Computed values

Q: What does DFT-PBEsol give for a (10-10) slab of Pt2CuAl6 [P-3m1, #164] (7.2 Å slab)?
A: The electronic DOS in a window of about ±0.2 eV centered on the Fermi energy is 0.442 states/eV per atom.

Q: What does DFT-r2SCAN give for a neutral O vacancy defect (Vac_O) (site 1 of 4) in YNbO4 [P21, #4] (supercell of 24 atoms)?
A: The average displacement of first-nearest-neighbor atoms away from the defect site is 0.079 angstrom and the max. displacement of host atoms is 0.287 angstrom.

Task: estimate the GLLB-SC result for BaSrSi2N4 [Cmc21, #36].
Answer: me* 0.44 m_e

Q: What does revPBE give for a (11-20) slab of InBPAs [P3m1, #156] (3.7 Å slab)?
A: The electron affinity is 4.00 eV.

Q: What does PBE+D3(BJ) give for a neutral Se-on-S antisite in Se5S [C2] (36-atom cell)?
A: The average displacement of first-nearest-neighbor atoms away from the defect site is 0.058 angstrom and the max. displacement of host atoms is 0.069 angstrom.

Q: What does SevenNet-0+D3(BJ) (machine-learned potential) give for substitutional F on the O site (F_O) (site 2 of 2) in CdZnSiO4 [I212121, #24] (on 1 of 16 sublattice sites)?
A: The substitution energy is 0.13 eV.

Q: What does DFT-PBEsol give for a (11-20) slab of Cd5STe4 [R3m, #160] (9.0 Å slab)?
A: The theoretical lowest direct bandgap is 1.381 eV.

Task: estimate the HSEsol result for a nanosheet of Pd2TeSe3 [P21, #4] (1-layer slab) (remark: doubtful).
Answer: valence band maximum below the vacuum level 5.88 eV

Q: What does PBE+D3(BJ) give for substitutional vanadium on the Mo site in SnMoS4 [P-6m2, #187] (on 1 of 4 sublattice sites)?
A: The substitution energy is -0.09 eV.

Task: estimate the DFT-PBE result for a (11-20) slab of GaAlN2 [P3m1, #156] (4.8 Å slab).
Answer: valence band maximum below the vacuum level 5.44 eV

Q: What does DFT-r2SCAN give for a (001) slab of FeB-type TiSi [Pnma, #62] (7.4 Å slab)?
A: The surface energy γ is 2.59 J m-2.

Q: What does PET-MAD-S 1.6 (machine-learned potential) give for a neutral Al-on-Ga antisite (site 3 of 3) in Ga3AlO6 [R3] (40-atom cell, from the pure elements)?
A: The defect formation energy is -2.97 eV.

Q: What does DFT-PBEsol give for the (110) surface of Ti2ZnSn [Pmmm] (11.8 Å film)?
A: The surface energy γ is 1.40 J m-2.

Q: What does DFT-PBEsol give for the (010) surface of Ti2Nb3CN4 [Immm] (8.6 Å film)?
A: The average nearest-neighbour interatomic distance is 2.103 angstrom, the vertical distance between the film's topmost and bottommost nuclei is 6.878 angstrom and the shortest interatomic distance d_min is 2.000 angstrom.

Measurements on Rb (Im-3m) find a = 5.709 Å (bcc, 292 K).
Q: What does DFT-PBE give for body-centered cubic Rb?
A: The unit-cell edge length a is 5.664 angstrom.

Q: What does DFT-r2SCAN give for substitutional C on the N site (C_N) in SD-Li2PNO2 (C doping level: 12.5%)?
A: The total spin moment per cell is 1 μB and the maximum site-projected spin moment is 0.370 μB.

Task: estimate the DFT-PBEsol result for Zn substituting for Al (10-fold site) in RuCuAl4 [R-3m] (6.25% Zn).
Answer: electronic DOS in a window of about ±0.4 eV centered on the Fermi energy 0.393 states/eV per atom

Task: estimate the DFT-PBEsol result for substitutional Se on the F site (Se_F) in PbFCl [Pmmn, #59] (-2% biaxial strain in the (100) plane, 1/8 doping).
Answer: substitution energy 5.44 eV

Task: estimate the DFT-r2SCAN result for a nanosheet of Ta3VSe8 [C2/m, #12] (1-layer slab).
Answer: electronic DOS in a window of about ±0.2 eV centered on the Fermi energy 0.398 states/eV per atom, spin polarisation in the vicinity of the Fermi level -13.10 % and maximum site-projected spin moment 1.433 μB

Q: What does rVV10 give for substitutional P on the S site (P_S) in herzenbergite (SnS) (+2.4% biaxial strain in the (100) plane, 1/16 doping)?
A: The substitution energy is 1.95 eV.

Q: What does PET-OMat-S+D3(BJ) (machine-learned potential) give for WMoS2Se2 [Cm, #8]?
A: The V/N is 18.8 Å³/atom.

Experimentally, Mg0.25Zn0.75O (alloy, wurtzite, P63mc) has a band gap of 3.8 eV (film, 300 K, optical absorption).
Task: estimate the DFT-PBE result for substitutional La on the Mg site (La_Mg) (site 2 of 2) in MgZn3O4 [Cm, #8] (on 1 of 4 sublattice sites).
Answer: theoretical maximum gap around the Fermi energy 1.021 eV and theoretical energy gap between occupied and unoccupied states 0.000 eV

Task: estimate the DFT-PBEsol result for a (10-10) slab of ZrTi2N3 [P-3m1, #164] (8.0 Å slab).
Answer: work function 4.05 eV

Task: estimate the DFT-PBEsol result for a neutral Co vacancy defect (Vac_Co) (site 2 of 2) in TaNbCo6 [P-6m2, #187] (24-atom cell, chemical potentials of the pure elements).
Answer: defect formation energy 2.11 eV

Task: estimate the DFT-HSE06 result for a (11-20) film of Ga2NAs (about 7 Å thick (on the ordered crystal's own axes), with P for the outermost As).
Answer: electron affinity 4.13 eV

Q: What does PET-OMAD-S+D3(BJ) (machine-learned potential) give for a nanosheet of Bi2InSb3Te9 [Cm, #8] (1-layer slab)?
A: The formation energy from the elements is -0.03 eV/atom.

Task: estimate the BLYP result for a (11-20) slab of HfMoN2 [P-6m2, #187] (7.4 Å slab).
Answer: electronic DOS in a window of about ±0.2 eV centered on the Fermi energy 0.696 states/eV per atom

Task: estimate the PET-OMat-S (machine-learned potential) result for RuPtGeSi [P21, #4].
Answer: V/N 14.4 Å³/atom

Task: estimate the DFT-PBEsol result for PbBiFeTiO6 [Imm2].
Answer: maximum site-projected spin moment 3.862 μB

Task: estimate the DFT-PBEsol result for a (111) slab of Ru (approximately 11 Å thick, with Co on the outermost Ru sites).
Answer: magnetic moment per atom 0.70 μB per atom

Q: What does PBE+rVV10L give for a nanosheet of NbWS4 [Cm, #8] (2 ML)?
A: The electronic DOS in a window of about ±0.2 eV centered on the Fermi energy is 0.463 states/eV per atom.

Q: What does PBE+D3(BJ) give for a sheet of Hf2TeSe3 [P-3m1] (2 layers)?
A: The average nearest-neighbour interatomic distance is 2.706 angstrom, the thickness d from the bottommost to the topmost atom is 10.07 angstrom and the average interlayer spacing is 6.303 angstrom.